According to r2SCAN meta-GGA, In₇Pd₁₆Zr₆ (Fm3̄m) has a volume per atom of 18.1 Å³/atom.
At the r2SCAN meta-GGA level, IrCo (P3̄m1) shows a volume per atom of 12.8 Å³/atom.
According to r²SCAN+U+rVV10, Au₂CuO₄ (I4₁/a) has a volume per atom of 11.8 Å³/atom.
According to r²SCAN+rVV10, CdRb₂O₂ (Pbcn) has a volume per atom of 20.7 Å³/atom.
At the r2SCAN meta-GGA level, AlW₂GeSi₂ (Aem2) shows a volume per atom of 14.2 Å³/atom.
According to r²SCAN+D4, AlGeTe (P-3m1) has a volume per atom of 28.2 Å³/atom.
According to r²SCAN+rVV10, Ba2Bi2O5 (P-3) has a volume per atom of 27.1 Å³/atom.
At the r²SCAN+rVV10 level, AgLiP₂S₆ (C2/m) shows a volume per atom of 20.7 Å³/atom.
According to r2SCAN meta-GGA, Pd₆NaO₈ (Pm3̄) has a volume per atom of 11.8 Å³/atom.
At the DFT (PBEsol) level, B1 KF shows a volume per atom of 18.7 Å³/atom. As measured, it has a volume of 19.11 Å³/atom (diffraction).
According to r2SCAN meta-GGA, CaNi4Sn2 (I4/mcm) has a volume per atom of 16.3 Å³/atom.
At the r²SCAN+rVV10 level, AlIn₂N₃ (I4̄m2) shows a volume per atom of 13.6 Å³/atom.
At the r2SCAN meta-GGA level, AuCoMn₂ (P4/nmm) shows a volume per atom of 14.1 Å³/atom.
At the r2SCAN meta-GGA level, Zn4TeSeS2 (I-4) shows a volume per atom of 22.4 Å³/atom.
According to r2SCAN meta-GGA, Ta₆Ca₂C₇ (P3̄m1) has a volume per atom of 13.0 Å³/atom.
At the r2SCAN meta-GGA level, NbAl₂Mg₂LiSi₂O₁₂ (P2₁) shows a volume per atom of 11.1 Å³/atom.
According to r2SCAN meta-GGA, Ru₆HfMg₄As₆ (Im3̄m) has a volume per atom of 16.4 Å³/atom.
According to r2SCAN meta-GGA, LuZnBePO₄F₄ (I4̄m2) has a volume per atom of 10.9 Å³/atom.
According to r2SCAN meta-GGA, Ta₂HfC₃ (Immm) has a volume per atom of 11.5 Å³/atom.
At the HSE06 hybrid DFT level, monoclinic V₂O₃ shows a volume per atom of 10.1 Å³/atom. When V2O3 (C2/c) is measured, the volume is 10.01 Å³/atom (diffraction).
At the r²SCAN+rVV10 level, AgMg3GaTe5 (C2221) shows a volume per atom of 32.1 Å³/atom.
According to r2SCAN meta-GGA, Ru₆Dy₂Ca₃NaSi₆ (P4mm) has a volume per atom of 20.5 Å³/atom.
According to r2SCAN meta-GGA, Sc7ThN8 (Fm-3m) has a volume per atom of 12.3 Å³/atom.
At the r²SCAN+rVV10 level, YGdRb₂O₄ (P2/m) shows a volume per atom of 17.2 Å³/atom.
At the r2SCAN meta-GGA level, InIrP₆ (Pn3̄) shows a volume per atom of 18.4 Å³/atom.
At the r²SCAN+rVV10 level, Zn26SnTe27 (F-43m) (no spin) shows a volume per atom of 28.8 Å³/atom.
According to r2SCAN meta-GGA, CaNb2O4 (Cmm2) has a volume per atom of 12.6 Å³/atom. Experiment gives CaNb2O4 (Pbcm) a volume of 12.55 Å³/atom (diffraction).
According to HSE06 hybrid DFT, GaInSbAs (Pna2₁) has a volume per atom of 28.5 Å³/atom.
At the DFT (PBEsol) level, CdMg₂F₆ (P4₂/mnm) shows a volume per atom of 12.3 Å³/atom.
According to r2SCAN meta-GGA, Fe₁₆Rb₄GeTe₁₉ (C2) has a volume per atom of 30.2 Å³/atom.
At the r²SCAN+rVV10 level, TaBr₃ (Pm3̄m) shows a volume per atom of 32.2 Å³/atom.
At the r2SCAN meta-GGA level, BaCu11 (I41/amd) shows a volume per atom of 14.2 Å³/atom.